Calculated properties

Formula, Space group, System, Method, Volume [Å³/atom], experiment
LuOBr, R-3m, -, r²SCAN+rVV10, 19.6, "LuOBr (P4/nmm): volume 19.73 Å³/atom (293 K, diffraction)"
Ra4ThHg5, P4/mmm, -, r²SCAN, 36.1, -
orthorhombic CrF2, Pbcn, -, r²SCAN+U, 12.8, CrF2 (P21/c): volume 12.96 Å³/atom (diffraction)
ThAl4C4, P-3m1, -, r²SCAN, 13.2, -
garnet Li3Y3Te2O12, -, -, HSE, 11.5, -
TiAlGe, Cmcm, -, r²SCAN, 15.7, -
rhombohedral MgMnO3, R-3, -, r²SCAN+U, 9.7, -
Lu3BiSb2, P-3m1, -, r²SCAN, 28.6, -
orthorhombic PbSnS2, Pmc21, -, HSE06+D3, 24.0, -
monoclinic C6H8BN3, Cc, -, r²SCAN+D4, 9.2, -
MgPo, R-3m, -, r²SCAN+rVV10, 28.4, -
tetragonal Li4Rh, I4/m, -, GGA-PBEsol, 15.0, -
orthorhombic Mn2FeB4, Immm, -, r²SCAN, 8.2, -
Ru4Nb10O7, P4/mmm, -, r²SCAN, 13.4, -
rhombohedral GaAlSiO4, R3c, -, r²SCAN, 15.7, -
tetragonal P2O5, P4122, -, r²SCAN, 11.8, "P2O5 (Pnma): volume 11.50 Å³/atom (233 K, diffraction)"
orthorhombic OF2, Aea2, -, r²SCAN+rVV10, 13.8, -
monoclinic CuNi4O5, C2/m, -, r²SCAN+U+rVV10, 9.1, -
LiNbRhIn, F-43m, -, r²SCAN, 15.7, -
Sr3CaAl2Ir2SbAsO6, Pc, no spin, r²SCAN, 15.8, -
MgIn6As4Se4, F-43m, -, r²SCAN+rVV10, 28.8, -
Bi2Ti3O9, P3c1, -, r²SCANh, 12.6, -
rhombohedral LiCuS, R-3m, -, r²SCAN+D4, 14.3, -
TaNbZn4Ga2, P4/mmm, -, r²SCAN, 14.9, -
LaY2Ta3O12, C2/c, -, r²SCAN, 12.8, -
cubic TiTa3Re2C, Fd-3m, -, r²SCAN, 14.9, -
monoclinic BePd2S3, C2/m, -, r²SCAN, 18.6, -
orthorhombic Pt2Ga3Ge, Pnma, -, r²SCAN, 17.6, -
trigonal ScInGa2S6, P31, -, r²SCAN, 23.8, -
rhombohedral Zn3Ti4N7, R3, -, r²SCAN, 12.0, -
orthorhombic BaRu3O6, Cmcm, -, r²SCAN, 14.4, -
InGa2N3, Cmc21, -, r²SCAN+rVV10, 12.5, -